Computed values

Cd2GaTaAs4 (Pmm2) by r2SCAN → GH 18.16 GPa, Young's modulus E in the Hill approximation 49.63 GPa, Poisson's ratio (Hill) 0.366, longitudinal sound speed in the polycrystalline material 3.732 km s⁻¹, S-wave velocity of the polycrystalline material 1.714 km s⁻¹
NbGaP (P-62m) by PBE (remark: doubtful: it includes the strain energy of another functional's geometry) → formation energy per atom -0.29 eV/atom
Ru2NbCN2 (Pm), constrained to the Ta2NbCN2 lattice by PBEsol → calculated band gap 0.00 eV
Zn2SiO4 (I-42m) by PBE+U → harmonic mean of the directional hole effective masses 1.700 m_0
Cu3Au-type HfIr3 by r2SCAN+rVV10 → average volume per atom 15.2 Å3/atom [lab value: volume = 15.13 Å³/atom (diffraction)]
ordered W0.5Mo0.5Te2, freestanding sheet, uniaxial strain εxx = -2%, x ∥ shortest lattice vector by PBEsol → workfunction 4.39 eV
wurtzite ZnS (P6_3mc), (0001) in-plane biaxial strain of +1% by PET-MAD-S 1.6 (machine-learned potential) → average volume per atom 19.9 Å3/atom [lab value: unstrained ZnS (P63mc): volume = 19.81 Å³/atom (diffraction)]
W3MoTe8 (P-6m2) by vdW-DF-cx (remark: doubtful) → harmonic mean of the directional hole effective masses 0.508 m_0
AgLiCu2Te2 (P-3m1) by LAK (remark: doubtful: it includes the strain energy of another functional's geometry) → formation energy per atom -0.22 eV/atom
YAlO3 (R-3c) by PBEsol (remark: without LO-TO splitting) → maximum zone-center phonon frequency (no LO-TO splitting) 761 cm^-1
As3Sb (Pm), uniaxial [001] strain of +1.6% by PBEsol → calculated band gap 0.00 eV
ordered WS1.5Se0.5, freestanding sheet, -1% in-plane uniaxial strain perpendicular to the shortest lattice vector by PBEsol (remark: doubtful) → electron affinity 3.50 eV